Crystal; Space group; Case; expt.; Method; Remark; Maximum site-projected spin moment [μB]
ordered Ba₀.₅Sr₀.₅CrO₃; #225; -; -; GGA-PBEsol; -; 1.580
SbVTe2Se2; -; sheet; -; HSE; -; 1.721
NaIO2F2; Cmcm; Hg substituting for Na, 1 in 4; -; LAK; -; 0.474
S₄SnV; #10; -; -; HSE; not the ground state; 1.149
O₆PbRu₂Sr; #121; -; -; HSEsol; -; 1.113
I₂SSb₂Se; #31; neutral S-on-Sb antisite defect (S_Sb) (3-fold site), simulation box of 24 atoms; -; PBE+D3(BJ); -; 0.224
CrH₂O₂; #36; sheet, 1-layer-thick film; -; r²SCAN; not the ground state; 2.967
MnFeCl4; C2/m; sheet, 2 layers; -; rev-vdW-DF2+U; -; 4.615
AlPb₁₁S₄Se₄Te₄; #156; -; -; GGA-PBEsol; doubtful; 0.011
O₆SbSr₂V; #225; -; -; GGA-PBEsol; -; 1.778
ordered Zr₀.₂₅Ti₀.₇₅O₂; #21; neutral O vacancy defect (v_O) (site 2 of 3), simulation box of 36 atoms; -; r²SCAN; -; 0.223
(112̄0) O3-type CrNaS₂ surface; -; 3.5 Å thick film; -; GGA-PBEsol; -; 2.797
Bi₂MnSe₄; #2; -; Bi2MnSe4 (C2/m): ordered moment 3.45 μB (single crystal, for Mn, 4.2 K, single-crystal neutron diffraction); GGA-PBE; not the ground state; 4.617
C₂Cs₂Pt; #164; substitutional Cu impurity at the Pt site (Cu_Pt), 1/6 substitution; -; LAK; -; 0.031
HfNbO₈TiZr; #47; -; -; revPBE; -; 0.275
MnSb2F12; -; sheet; -; r²SCAN; -; 4.257
jadeite (AlNaO₆Si₂); -; neutral Si vacancy defect (v_Si), simulation box of 40 atoms; -; GGA-PBEsol; doubtful; 0.703
rutile O₂Ti; -; substitutional vanadium impurity at the Ti site, 1/8 substitution; -; GGA-PBEsol; -; 0.829
PbNiI4; C2/m; sheet, 2 layers; -; rev-vdW-DF2; -; 1.246
FeH₄MnO₄; #10; sheet, 1-layer-thick film; -; DFT-LDA; not the ground state; 4.108
BaO₃Ti; #35; substitutional vanadium impurity at the Ti site, (110)-oriented, in-plane biaxial strain of +3%, 1 of 6 sites doped; -; GGA-PBE; doubtful; 0.840
GaFe3O6; R3; -; -; PBE+U; -; 4.249
α-MoCl3; C2/m; sheet, 1 layer; -; DFT-LDA; -; 0.613
AlAs₃Ga₂; #156; neutral Ga-on-As antisite defect (Ga_As) (next to 1 Al and 3 Ga), simulation box of 54 atoms; -; HSE; -; 0.287
Ca₃MnO₄; #12; (010) biaxial strain ε = +0.5% (a {110} plane of the underlying cubic structure); -; LDA+U; -; 4.473
CeCu2SiGe; I4mm; -; -; GGA-PBEsol; -; 0.419
CoGa2O4; I41/amd; -; -; DFT-LDA; -; 2.607
shandite Co₃S₂Sn₂; -; -; ordered moment 0.3 μB (rhombohedral shandite, for Co, earlier transport measurements as cited); HSE; -; 0.517
ordered CdSe₀.₅Te₀.₅; #156; substitutional Bi impurity at the Te site (Bi_Te), 1/9 substitution; -; r2SCAN+D3(BJ); -; 0.358
FePd; R-3m; (11-20) surface, 6.8 Å film; -; GGA-PBE; doubtful: differences from other cells or methods may come from unequal k-meshes, smearings or other settings; 3.048
AlInS₃; #148; neutral In vacancy defect (v_In), simulation box of 30 atoms; -; GGA-PBE; -; 0.336
ClCrO; #59; sheet, 1-layer-thick film; -; rev-vdW-DF2; -; 2.832